First-principles data

1T-CrTe₂, atomically thin sheet, thickness 1 layer / DFT (LDA) / density of states within about 0.2 eV of the Fermi level: 0.636 states/eV per atom / spin polarisation near the Fermi level: 67.47 % / largest spin moment on one atom: 3.190 μB
ScInGa2O6 in R3, Hg substituting for In, 1 in 4 / RPBE (remark: doubtful: it includes the strain energy of another functional's geometry) / substitution energy: 4.87 eV
LiSbTe₂ in P3̄m1 / DFT-r2SCAN / theoretical band gap: 0.86 eV
Si₄GeC₃ in P4̄3m / DFT-PBEsol / energy of formation: 0.25 eV per atom
NiSi in Pmmn, (010) surface plane, film 8.2 angstroms in thickness / PET-OMat-S (machine-learned potential) / surface energy: 1.66 J/m²
GeLu2TiO6 in R3 / MACE-MPA-0 (machine-learned potential) / energy of formation: -3.07 eV per atom
GaAl3O6 in Cm, neutral O vacancy (site 1 of 6), 30-atom cell / DFT-PBE / theoretical widest gap near the Fermi level: 2.447 eV / theoretical gap between filled and empty levels: 2.447 eV [experimental value: GaAl3O6 (alloy, R-3c): band gap 7.88 eV (film, XPS energy-loss onset)]
SnGeSi in P3m1, neutral Si vacancy (next to 3 Ge and 1 Sn), 24 atoms per supercell, pure elements as reference / PW91 (remark: doubtful: it includes the strain energy of another functional's geometry) / defect formation energy: 1.49 eV
fcc Cu, (001) surface plane, film 3.6 angstroms in thickness / DFT-PBEsol / mean distance to the nearest neighbour: 2.468 Å / distance between the film's outermost nuclei: 1.700 Å / shortest distance between two atoms: 2.468 Å
TaZrC₂ in P4/mmm / optB88-vdW (remark: doubtful) / density of states within about 0.4 eV of the Fermi level: 0.292 states/eV per atom
LaFeSi in P4/nmm / DFT-PBE (remark: doubtful: it includes the strain energy of another functional's geometry) / energy of formation: -0.58 eV per atom
ordered PtS₀.₅Se₁.₅ in P3m1, neutral Se vacancy (site 1 of 3), 24-atom host supercell / PBE+D3(BJ) / mean outward shift of the defect site's first shell of neighbours: -0.011 Å / largest shift of a host atom: 0.072 Å